Formula, Symmetry, System, Method, Remark, Result, experiment
MgCN2, R-3m, "+3% uniaxial strain along [0001], other dimensions held", HSE06, -, computed E_gap 4.79 eV, -
BaMgRh2N2, P4/mmm, on the lattice of CaMgRh2N2, HSE06, -, computed E_gap 0.00 eV, -
Sr₆Bi₃IBr₂, "C2/m, No. 12", +1.5% biaxial strain in the (001) plane, DD-RSH-CAM, -, computed lowest direct bandgap 1.664 eV, -
Mg₂Ni, "I4/mcm, No. 140", -, SevenNet-l3i5 (machine-learned potential), without LO-TO splitting, maximum zone-center phonon frequency (no LO-TO splitting) 271 cm⁻¹, -
chalcopyrite ZnSnAs₂, -, -0.8% uniaxial strain along [001], r2SCAN, -, volume per atom 25.2 Å³/atom, unstrained ZnSnAs2 (I-42d): volume = 25.04 Å³/atom (diffraction)
ordered In₂Si₀.₅Ge₀.₅STe₂, "Amm2, No. 38", at 1.5 GPa, r2SCAN, doubtful: this method may have relaxed the cell to another structure than the given one, volume per atom 26.1 Å³/atom, -
SrPtCu, "P6̄m2, No. 187", on the lattice of SrPtZn, PBEsol, -, intrinsic resistivity at 300 K 7.7 μΩ-cm, -
CoRh₃O₈, "R3̄m, No. 166", -, rVV10, doubtful, ΔE_f -0.83 eV per atom, -
Pd₂P₄S₅O₇, "P1, No. 1", -, PBEsol, -, low-frequency dielectric constant 7.7, -
InGa2AlAs4, P3m1, -, PBEsol+SOC, doubtful: the gap is so narrow that the bands may be crossed or inverted, computed lowest direct bandgap 0.062 eV, -
ordered Hf₀.₂₅Zr₀.₇₅S₂, "Pm, No. 6", -, rVV10, doubtful, m_e* 0.56 m_0, -
Ta2Nb2AsSb3, Pmm2, -, r²SCAN+D3(BJ)-ATM+SOC, -, "near-Fermi-level density of states (DOS, window half-width ≈ 0.2 eV) 0.207 states/eV per atom", -